Computed values

At the GGA-PBE level, the (010) surface of Al3GaP4 (space group Cm) (5.8 Å film) shows an IP of 5.7 eV.

According to GGA-PBE, a (112̄0) slab of ordered Ga₀.₈Al₀.₂P₀.₄As₀.₆ (space group R3m, rhombohedral) (film thickness 5.9 Å) has an IP of 5.1 eV.

According to GGA-PBEsol, HfO₆SiSn (space group P2, monoclinic) has a volume per atom of 20 Å3/atom.

At the GGA-PBE level, neutral antisite tin on the indium sublattice in InKSn (space group F4̄3m, cubic) (simulation box of 24 atoms) shows a DOS near E_F (about ±0.4 eV) of 0.187 states/eV per atom.

According to MACE-MPA-0 (machine-learned potential), the (10-10) surface of Al5GaN6 (space group P31m) (14.1 Å film) has a γ_surf of 2.1 J/m^2.

According to LDA, ZrPtSiGe (space group Pmm2) has a DOS near E_F (about ±0.4 eV) of 0.495 states/eV per atom.

According to GGA-PBEsol, a (001) slab of NiSi (space group Pmmn, orthorhombic) (film thickness 14.0 Å) has a mean nearest-neighbour distance of 2.328 Å, a film thickness measured between the outermost atomic centers of 12.54 Å and a shortest interatomic distance of 2.321 Å.

According to HSE, an atomically thin sheet of 2H-SSeW (number of layers: 3) has a theoretical band gap E_g of 0.8 eV. In the lab, SSeW (P3m1) shows an optical gap of 1.9 eV (film, 1 layer, 0 K, photoluminescence).

According to GGA-PBEsol, a (110) slab of AgCo₂ (space group I4/mmm, tetragonal) (film thickness 3.8 Å) has a DOS near E_F (about ±0.2 eV) of 1.229 states/eV per atom, a spin polarization near E_F of -79.46 % and a max. atomic spin moment m_s of 1.866 μB.

According to RPBE, ordered SrZr₀.₅Ti₀.₅O₃ (space group Fm3̄m, cubic) (remark: doubtful: the cell and its end members may not have kept one structure) has an enthalpy of mixing ΔH_mix from the Pm3̄m end members SrTiO₃ and SrZrO₃ of 2.648 meV per atom.

According to PBE+D3, a sheet of 4H-SnS2 (space group P63mc) (4 layers) has an IP of 6.7 eV. When SnS2 (P-3m1) is measured, the ionisation energy is 6.44 eV (single crystal, 300 K, slight surface contamination, possible band bending, XPS).

At the HSE03 level, TiSiC2 (space group R3m) shows a theoretical widest gap in the density of states around E_F of 1.931 eV and a theoretical occupied-unoccupied gap of 1.931 eV.